{"compound": "LaY₄Se₅ (lanthanum yttrium selenide)", "space_group": "No. 166", "system": "(112̄0) surface, 4.0 Å film", "method": "PBEsol", "calculated E_gap [eV]": 0.00}
{"compound": "TaMoRuCo₂Rh₃", "space_group": "No. 6", "method": "SOGGA", "calculated E_gap [eV]": 0.00}
{"compound": "Cd₂Hg₂ZnSe₅ (cadmium mercury zinc selenide)", "space_group": "No. 119", "system": "(100) surface, 8.5 Å film", "method": "r2SCAN", "calculated E_gap [eV]": 1.18}
{"compound": "intermetallic RhAl₃(0001) slab", "space_group": "No. 194", "system": "7.7 Å film", "method": "BLYP", "calculated E_gap [eV]": 0.00}
{"compound": "Cs₂PtHgBr₆ (cesium platinum mercury bromide)", "space_group": "No. 139", "system": "(100) surface, 3.9 Å film", "method": "HSE06", "calculated E_gap [eV]": 2.50}
{"compound": "CsRbAuP (cesium rubidium gold phosphide)", "space_group": "No. 40", "method": "DD-RSH-CAM", "calculated E_gap [eV]": 1.88}
{"compound": "intermetallic ZrTiAg(101) slab", "space_group": "No. 129", "system": "9.7 Å film", "method": "PBEsol+DMFT", "calculated E_gap [eV]": 0.00}
{"compound": "intermetallic PdPb₂", "space_group": "No. 140", "method": "HSE06", "calculated E_gap [eV]": 0.00, "lab value": "band gap 0 eV (a metal, no gap)"}
{"compound": "Tl₄NiPtBr₈ (thallium nickel platinum bromide)", "space_group": "No. 139", "method": "PBE0", "calculated E_gap [eV]": 2.93}
{"compound": "intermetallic TiRuIrAl", "system": "(110) surface slab, about 11 Å thick", "method": "HISS", "calculated E_gap [eV]": 0.00}
{"compound": "intermetallic Ta₈Pt(001) slab", "space_group": "No. 69", "system": "13.6 Å film", "method": "HSE06", "calculated E_gap [eV]": 0.00}
{"compound": "intermetallic Nb₂Co₇(001) slab", "space_group": "No. 12", "system": "11.7 Å film", "method": "HSE06", "calculated E_gap [eV]": 0.00}
{"compound": "Ti4CrAlN2", "space_group": "P-6m2", "method": "HISS", "calculated E_gap [eV]": 0.00}
{"compound": "intermetallic TiRh(010) slab", "space_group": "No. 63", "system": "9.3 Å film", "method": "HISS", "calculated E_gap [eV]": 0.00, "lab value": "bulk TiRh (phase not stated): band gap 0 eV (a metal, no gap)"}
{"compound": "intermetallic BaMg₆Ag₄", "space_group": "No. 187", "method": "PBEsol", "calculated E_gap [eV]": 0.00}
{"compound": "BaMgZr₂O₆ (barium magnesium zirconium oxide)", "space_group": "No. 121", "method": "DD-RSH-CAM", "calculated E_gap [eV]": 6.23}